Simulation summary

Al₂OTe₂ in #44 was studied in DFT-HSE06, where its ΔE_f equals -1.25 eV atom⁻¹.
Zn₂CrS₄ in #1 was studied in rev-vdW-DF2 (remark: not the ground state), where its volumetric mass density equals 3.500 g/cc, its average nearest-neighbor distance ⟨d_NN⟩ equals 2.218 angstrom, its unit-cell edge length a equals 6.160 angstrom, its length of lattice vector b equals 6.292 angstrom and its unit-cell edge length c equals 7.800 angstrom.
Within DFT-HSE06, La2SSe2 in C2/m is found to have a calculated energy gap of 2.66 eV.
Within PET-OMAD-S (machine-learned potential), Si₇Ge₅ in #8 is found to have a cell volume per atom of 16.4 Å³/atom.
MgCu2-type ZrFe₂ was studied in DFT-PBEsol, where its density of states within about 0.2 eV of the Fermi energy equals 0.901 states/eV per atom, its spin polarisation in the vicinity of the Fermi level equals -19.12 % and its largest local magnetic moment (spin contribution) equals 1.709 Bohr magnetons. Experiment gives it an ordered moment of 2.11 μB (single crystal, for Fe, 4.2 K, polarized and unpolarized neutron diffraction).
BaLaGe2 in Cmcm was studied in DFT-PBEsol, where its cell volume per atom equals 28.9 Å³/atom.
AgGe₂Te₃ in #15 (under biaxial strain of -1% in the (010) plane) was studied in DFT-r2SCAN, where its unit-cell edge length a equals 7.162 angstrom, its length of lattice vector b equals 12.61 angstrom, its unit-cell edge length c equals 7.148 angstrom, its volumetric mass density equals 6.947 g/cc, its average nearest-neighbor distance ⟨d_NN⟩ equals 2.892 angstrom and its shortest Ge nearest-neighbour distance equals 2.871 angstrom.
Within DFT (LDA), Cu6InSn in P-6m2 (on the lattice of Ag6InSn) is found to have a density of states within about 0.2 eV of the Fermi energy of 0.381 states/eV per atom.
Within DFT-PBEsol, Co₂Se₃ (dicobalt triselenide) in #11 (uniaxial [001] strain of +1%) is found to have a cell volume per atom of 16.3 Å³/atom.
Ta₂Nb₂SiC₂ in #160 (R3m chemical order, 21% hetero-pairs) was studied in DFT-PBEsol, where its cell volume per atom equals 13.8 Å³/atom.
Within DFT-PBEsol, FePt₃Pd₁₂ in #123 (under an applied pressure of 2.5 GPa) is found to have a ΔV/V of -1.106 %.
Within PET-MAD-S 1.6 (machine-learned potential), In₂GeTe₄ in #119 is found to have a ΔE_f of -0.19 eV atom⁻¹.
Within DFT-PBEsol, Mn2C in Pnnm (spins 90° spiral) is found to have a unit-cell edge length a of 4.330 angstrom, a length of lattice vector b of 4.500 angstrom, a unit-cell edge length c of 2.762 angstrom, a volumetric mass density of 7.522 g/cc and an average nearest-neighbor distance ⟨d_NN⟩ of 1.895 angstrom.
L10 PtNi in #123 was studied in SCAN, where its total magnetic moment per atom equals 0.67 μ_B/atom. When PtNi (disordered, Fm-3m) is measured, the saturation moment per atom is 0.25 μB (disordered, vibrating sample magnetometer).
HfSnSe₂Te₂ in #6 (under biaxial strain of -1% in the (001) plane) was studied in r²SCAN+D3(BJ), where its longest Se–neighbour distance in the first coordination sphere equals 2.853 angstrom and its strain component in the direction normal to (001) equals 0.797 %.
Within BEEF-vdW, SnTe (tin monotelluride) in #62 is found to have a calculated energy gap of 0.50 eV. In the lab, SnTe (NaCl type, Fm-3m) shows a band gap of 0.18 eV (300 K).
Within DFT-PBEsol, YbLa2O4I in P4/mmm (+3% biaxial strain in the (001) plane, other dimensions held) (remark: 4f levels left out) is found to have a strain energy per atom of 20.92 meV/atom and a mean in-plane stress (negative in compression) of 5.845 GPa.
Within RS-DDH, C4H9NO4Se in Pc is found to have a calculated energy gap of 7.09 eV.
Within r²SCAN+D4, C₁₆H₁₁ITe in #1 is found to have a cell volume per atom of 12.1 Å³/atom.
Within DFT-r2SCAN, YP₅ (yttrium pentaphosphide) in #11 (uniaxial [100] strain of +1%) is found to have a cell volume per atom of 20.5 Å³/atom.
K2O in R-3m was studied in DFT-PBEsol (remark: doubtful), where its hole eff. mass (directional harmonic avg.) equals 7.482 mₑ.
ZrCoGe in Pnma (-0.5% biaxial strain in the (001) plane) was studied in DFT-r2SCAN, where its unit-cell edge length a equals 6.510 angstrom, its length of lattice vector b equals 3.902 angstrom, its unit-cell edge length c equals 7.205 angstrom, its volumetric mass density equals 8.084 g/cc, its average nearest-neighbor distance ⟨d_NN⟩ equals 2.498 angstrom and its shortest Zr nearest-neighbour distance equals 2.731 angstrom.
Within DFT-r2SCAN, GaAl₄BP₆ in #156 is found to have a ΔE_f of -0.53 eV atom⁻¹.
Sr₃Cu₂Fe₂O₅S₂ in #139 (under biaxial strain of +2% in the (001) plane) was studied in OFR2, where its calculated energy gap equals 0.00 eV.